r2SCAN meta-GGA predicts that hexagonal sodium bismuthide (P63/mmc, #194) has a volume of 30.8 Å³/atom.
DFT (PBE) gives cubic potassium antimonide (external pressure of 2 GPa) a volume of 34.8 Å³/atom. In the lab, K3Sb (Fm-3m) at ambient pressure shows a volume of 38.29 Å³/atom (diffraction).
DFT (PBE) gives Mg2FeIr5C2 (P4/mbm) a volume of 12.9 Å³/atom.
DFT-LDA gives CuAu-ordered Ga0.5Al0.5As (P-4m2, #115) (-1% (001) biaxial strain) a volume of 21.9 Å³/atom.
DFT (PBEsol) gives chalcopyrite copper gallium selenide (uniaxial strain ε = +0.5% along [001]) a volume of 21.5 Å³/atom. In the lab, unstrained CuGaSe2 (I-42d) shows a volume of 21.76 Å³/atom (293 K, diffraction).
MEAM (force field) predicts that Ni6FeMn (P4/mmm, #123) has a volume of 11.3 Å³/atom.
PET-MAD-S 1.6 (machine-learned potential) gives hexagonal lanthanum(III) chloride (P63/m, #176) a volume of 26.9 Å³/atom.
PBE+U gives V2Ca4O7 (Cmce, #64) a volume of 13.1 Å³/atom.
DFT (PBE) predicts that yttrium monosilicide (Fm-3m, #225) has a volume of 24.6 Å³/atom.
PBE+D3(BJ) predicts that ordered Mo0.5W0.5S2 (C2/m, #12) has a volume of 17.3 Å³/atom.
r2SCAN meta-GGA gives V6Na3N11 (P4bm, #100) a volume of 13.9 Å³/atom.
DFT-LDA predicts that ordered HgS0.875Se0.125 (P3m1, #156) has a volume of 25.1 Å³/atom.
PET-OMat-S+D3(BJ) (machine-learned potential) predicts that alpha-beryllium chloride (Ibam, #72) (+3.6% (001) biaxial strain) has a volume of 23.4 Å³/atom. In the lab, unstrained BeCl2 (Ibam) shows a volume of 22.58 Å³/atom (diffraction).
r2SCAN meta-GGA predicts that Ti2HfSr3O9 (P4/mmm, #123) (external pressure of 16 GPa) has a volume of 11.7 Å³/atom.
PBE+D3(BJ) gives ordered In0.5Ga0.5Te (P-6m2, #187) (-0.8% (0001) biaxial strain) a volume of 32.0 Å³/atom.
r2SCAN meta-GGA predicts that AgAu3 (Pmmn, #59) has a volume of 17.5 Å³/atom.
r2SCAN meta-GGA gives ordered Sn0.3Si0.7 (I-4m2, #119) (uniaxial strain ε = +1.5% along [001]) a volume of 24.1 Å³/atom.
DFT-LDA gives Y2La4O9 (C2/m, #12) (+1.6% (001) biaxial strain) a volume of 15.0 Å³/atom.
DFT (PBEsol) gives Ti3NiSi8 (Pm-3m) a volume of 16.2 Å³/atom.
PET-OMat-S (machine-learned potential) predicts that Mn2Cu2AsSb (P4mm, #99) has a volume of 16.2 Å³/atom.
DFT (PBE) gives TiNbO4 (P-4m2) (at 5 GPa) a volume of 10.2 Å³/atom.
DFT-LDA predicts that ordered Ga0.5Al0.5P (P-4m2, #115) has a volume of 20.1 Å³/atom.
MACE-MPA-0 (machine-learned potential) predicts that Cr2TeO6 (P42/mnm) (-0.75% biaxial strain in the (001) plane) (remark: not the ground state) has a volume of 10.7 Å³/atom. As measured, unstrained Cr2TeO6 (P42/mnm) has a volume of 10.35 Å³/atom (diffraction).
DFT (PBE) predicts that InAuP2 (P-4m2) has a volume of 23.1 Å³/atom.
r2SCAN meta-GGA gives TiHfSrBaO6 (F-43m, #216) a volume of 13.3 Å³/atom.
rev-vdW-DF2 predicts that δ-niobium mononitride has a volume of 10.8 Å³/atom. Experiment gives NbN (Fm-3m) a volume of 10.52 Å³/atom (diffraction).
DFT (PBE) gives Mg3BIn (Pm-3m, #221) a volume of 20.1 Å³/atom.
DFT (PBEsol) predicts that Ruddlesden-Popper Sr2SnO4 (I4/mmm) (+1% biaxial strain in the (001) plane) has a volume of 15.0 Å³/atom.
DFT-LDA gives B2NSb (P-6m2) (remark: doubtful: it relaxed to a cell whose proportions differ from the given one's by over 8%) a volume of 14.5 Å³/atom.
MACE-MPA-0 (machine-learned potential) gives NiPtFe2 (Pmmm, #47) (-0.8% (010) biaxial strain) a volume of 12.8 Å³/atom.
rev-vdW-DF2 predicts that SnGeO2 (Pmc21) has a volume of 17.5 Å³/atom.
DFT (PBEsol) gives sodium chromite (C2/m, #12) (uniaxial strain ε = -1.5% along [001]) a volume of 9.9 Å³/atom.